Simulation summary

| formula | space group | case | functional | remark | volume per atom [A^3/atom] | observed |
|---|---|---|---|---|---|---|
| ReTcB4 | C2/m, No. 12 | biaxially strained by +0.75% in the (001) plane | GGA-PBEsol | - | 9.0 | - |
| CaZn2P2 | P-3m1, No. 164 | - | LDA | - | 18.0 | volume = 19.31 Å³/atom (diffraction) |
| tetragonal PbTiO3 | P4mm, No. 99 | biaxially strained by -2% in the (001) plane | GGA-PBE | - | 14.0 | unstrained PbTiO3 (P4mm): volume = 12.62 Å³/atom (298 K, diffraction) |
| Ba2BiTaO6 | P4/mmm, No. 123 | - | r²SCAN | - | 15.9 | - |
| Tl2ClI | Amm2 | - | GGA-PBEsol | - | 33.9 | - |
| HfMoCN | P3m1 | - | GGA-PBE | - | 11.3 | - |
| Nb2O5 | I4/mmm | - | GGA-PBE | - | 19.1 | Nb2O5 (C2/c): volume = 11.91 Å³/atom (diffraction) |
| PtZnSeTe | P4/mmm, No. 123 | uniaxial strain ε = -2.4% along [110] | PET-MAD-S 1.6 (machine-learned potential) | - | 20.2 | - |
| Ge2ZrSnO6 | P4/mmm, No. 123 | - | SevenNet-l3i5 (machine-learned potential) | - | 13.6 | - |
| Ti2Mo3Ni | P3m1, No. 156 | - | EAM (force field) | - | 16.5 | - |
| 4H-Cu | P63/mmc | +1% uniaxial strain along [11-20] | GFN1-xTB (tight binding) | - | 14.0 | unstrained Cu (Fm-3m): volume = 11.50 Å³/atom (diffraction) |
| ZrTe2 | Pa-3, No. 205 | - | rVV10 | - | 31.1 | - |
| B6P | R-3m, No. 166 | - | GGA-PBE | - | 8.8 | - |
| BeCdO2 | P3m1, No. 156 | - | SevenNet-0 (machine-learned potential) | - | 11.4 | - |
| AgLiTa2S6 | Cmmm, No. 65 | under 3 GPa | rev-vdW-DF2 | - | 19.4 | - |
| α-quartz SiO2 | P3_221, No. 154 | - | GGA-PBEsol | - | 12.9 | volume = 12.57 Å³/atom (diffraction) |
| MgZn3S4 | Pm-3m | at 2.5 GPa | LDA | - | 15.6 | - |
| ordered Mg0.75Zn0.25O | C2/m, No. 12 | - | GGA-PBE | - | 9.7 | - |
| KMoO4 | I4_1/a, No. 88 | - | GGA-PBE | - | 17.2 | - |
| SnSi3 | P3m1 | - | LDA | - | 22.6 | - |
| AgCu7O4 | P2/m, No. 10 | - | GGA-PBE | - | 14.1 | - |
| Yb2RbTlS2Se2 | R3m | -2.4% biaxial strain in the (0001) plane | GGA-PBEsol | - | 25.6 | - |
| Ti2HfCN2 | Imm2 | - | PET-MAD-S 1.6 (machine-learned potential) | - | 10.6 | - |
| MnTe | Cmcm, No. 63 | uniaxial strain ε = -1% along [010] | GGA-PBEsol | doubtful: the cell may not be fully relaxed | 20.7 | unstrained MnTe (P63/mmc): volume = 25.25 Å³/atom (diffraction) |